TPSS gives Ta₂WSi₆ (C222, #21) an average DOS within approximately ±0.2 eV of the Fermi level of 0.283 states/eV per atom.

HISS predicts that Sr₂CuAl (R3m, #160) has an average DOS within approximately ±0.2 eV of the Fermi level of 0.774 states/eV per atom.

GAM predicts that CdWN2 (P63/mmc) has an average DOS within approximately ±0.2 eV of the Fermi level of 0.192 states/eV per atom.

DFT-HSE06 gives ZrTi₂Al₂ (P4/mbm, #127) an average DOS within approximately ±0.2 eV of the Fermi level of 0.813 states/eV per atom.

WC predicts that LiMgLaPd2 (I-4m2) (+1.6% uniaxial strain along [100]) has an average DOS within approximately ±0.2 eV of the Fermi level of 0.484 states/eV per atom.

DFT-PBEsol gives CaCu₂SiAs (I4mm, #107) an average DOS within approximately ±0.2 eV of the Fermi level of 0.211 states/eV per atom, a GH of 55.54 GPa, an E_Hill of 139.2 GPa, an elastic constant C11 of 170.3 GPa, an elastic constant C12 of 41.24 GPa and an elastic constant C13 of 60.70 GPa.

WC gives Ta2Ru (P-3m1) an average DOS within approximately ±0.2 eV of the Fermi level of 0.419 states/eV per atom.

DFT (LDA) gives VNb3C2P2 (P3m1) an average DOS within approximately ±0.2 eV of the Fermi level of 0.395 states/eV per atom.

HSEsol predicts that ordered TaW₀.₅Mo₀.₅ (F4̄3m, #216) has an average DOS within approximately ±0.2 eV of the Fermi level of 0.633 states/eV per atom and an average Fermi velocity of 7.673 10⁵ m/s.

DFT-HSE06 gives TaVB₄ (Immm, #71) an average DOS within approximately ±0.2 eV of the Fermi level of 0.287 states/eV per atom.

AM05 predicts that Pd₃Cu₂Ge (Cmmm, #65) has an average DOS within approximately ±0.2 eV of the Fermi level of 0.263 states/eV per atom.

mBEEF predicts that SmBi₂O₄Br (P4/mmm, #123) has an average DOS within approximately ±0.2 eV of the Fermi level of 0.574 states/eV per atom, a spin polarization around the Fermi energy of 100 % and a largest single-site spin moment (m_max) of 5.034 Bohr magnetons.

In experiments on FeAl (Pm-3m), the ordered moment is 0 μB (for Fe). r²SCAN+rVV10 predicts that FeAl (Cmcm) has an average DOS within approximately ±0.2 eV of the Fermi level of 0.435 states/eV per atom, an average Fermi velocity of 4.899 10⁵ m/s, a spin polarization around the Fermi energy of -29.17 % and a largest single-site spin moment (m_max) of 2.353 Bohr magnetons.

DFT-PBEsol predicts that BaCuGa₃ (I4mm, #107) has an average DOS within approximately ±0.2 eV of the Fermi level of 0.419 states/eV per atom, a GH of 34.04 GPa, an E_Hill of 86.19 GPa, an elastic constant C11 of 107.1 GPa, an elastic constant C12 of 24.17 GPa and an elastic constant C13 of 50.13 GPa.

DFT-r2SCAN predicts that Mo₂SSe₂Te (P3m1, #156) (on the lattice of Hf2SSe2Te) has an average DOS within approximately ±0.2 eV of the Fermi level of 0.666 states/eV per atom, a spin polarization around the Fermi energy of 98.16 % and a largest single-site spin moment (m_max) of 2.121 Bohr magnetons.

DFT-r2SCAN gives hexagonal MgB₂ (+1.5% uniaxial strain along [11-20]) an average DOS within approximately ±0.2 eV of the Fermi level of 0.221 states/eV per atom, an average Fermi velocity of 8.660 10⁵ m/s, a strain energy of 3.034 meV per atom and a uniaxial normal stress (compression negative) of 6.565 GPa.

DFT-PBEsol gives AlB₃As₄ (R3m, #160) (at 4 GPa) an average DOS within approximately ±0.2 eV of the Fermi level of 0.115 states/eV per atom.

optB86b-vdW gives V₃S₂ (I4/mmm, #139) an average DOS within approximately ±0.2 eV of the Fermi level of 0.698 states/eV per atom.

DFT (LDA) gives FeRhCu4 (Amm2) an average DOS within approximately ±0.2 eV of the Fermi level of 0.675 states/eV per atom, a spin polarization around the Fermi energy of -48.96 % and a largest single-site spin moment (m_max) of 2.607 Bohr magnetons.

r²SCAN+rVV10 predicts that Y₂ScNiCu₂Al₃ (Amm2, #38) has an average DOS within approximately ±0.2 eV of the Fermi level of 0.720 states/eV per atom.

r²SCAN+rVV10 predicts that HfRhNiCu (Pmmm, #47) (-0.8% biaxial strain in the (001) plane) has an average DOS within approximately ±0.2 eV of the Fermi level of 0.265 states/eV per atom, an average Fermi velocity of 3.069 10⁵ m/s, a strain energy of 1.794 meV per atom and a direction-averaged in-plane stress σip (positive for tension) of -2.675 GPa.

AM05 predicts that NbGe₂ (Fddd, #70) has an average DOS within approximately ±0.2 eV of the Fermi level of 0.388 states/eV per atom.

rev-vdW-DF2 predicts that AgHfZn₄ (P6/mmm, #191) has an average DOS within approximately ±0.2 eV of the Fermi level of 0.391 states/eV per atom.

GAM predicts that TaCuAl (Imma, #74) has an average DOS within approximately ±0.2 eV of the Fermi level of 0.548 states/eV per atom.